Computed values

Crystal & Space group & Case & measured & Method & Result \\
\hline
trigonal PtCu2 & No. 164 & - & - & r²SCAN+SOC & density of states within about 0.2 eV of the Fermi energy 0.337 states/eV per atom \\
tetragonal Al3CuCo2 & No. 123 & +0.75% equibiaxial strain in (100) & - & BEEF-vdW & density of states within about 0.2 eV of the Fermi energy 0.444 states/eV per atom; elastic strain energy 1.042 meV/atom; average of the two in-plane principal stresses (tension taken as positive) 1.795 GPa \\
tetragonal ordered Hf0.5Zr0.5CoCuZn & No. 115 & - & - & TM & density of states within about 0.2 eV of the Fermi energy 0.641 states/eV per atom; spin polarization P close to the Fermi level 2.10 %; maximum atom-resolved spin moment 1.117 μB \\
trigonal PbFe5 & No. 164 & spin polarization neglected & - & mBEEF & density of states within about 0.2 eV of the Fermi energy 1.547 states/eV per atom; E − E_FM (reference started ferromagnetic) 925.9 meV per Fe atom \\
tetragonal FeIrHfB2 & No. 119 & - & - & LDA (VWN) & density of states within about 0.2 eV of the Fermi energy 0.588 states/eV per atom \\
Co4N & Pm-3m & - & Co4N (Pm-3m): ordered moment = 1.75 μB (film, for Co, 17 K, polarised neutron reflectivity at 0.5 T) & LDA & density of states within about 0.2 eV of the Fermi energy 1.398 states/eV per atom; spin polarization P close to the Fermi level -70.82 %; maximum atom-resolved spin moment 1.849 μB; magnetocrystalline anisotropy energy (MAE, easy axis positive) 0.000 meV/atom; magnetocrystalline anisotropy energy per unit volume (positive values favor an easy axis) 0.000 MJ/m³; orbital contribution to the magnetic moment of the most magnetic element 0.072 μB \\
Zr3Pt2Si4 & C2/m & - & - & r²SCAN-L & density of states within about 0.2 eV of the Fermi energy 0.306 states/eV per atom \\
tetragonal TiZrSi & No. 129 & - & - & r²SCAN+rVV10 & density of states within about 0.2 eV of the Fermi energy 0.740 states/eV per atom \\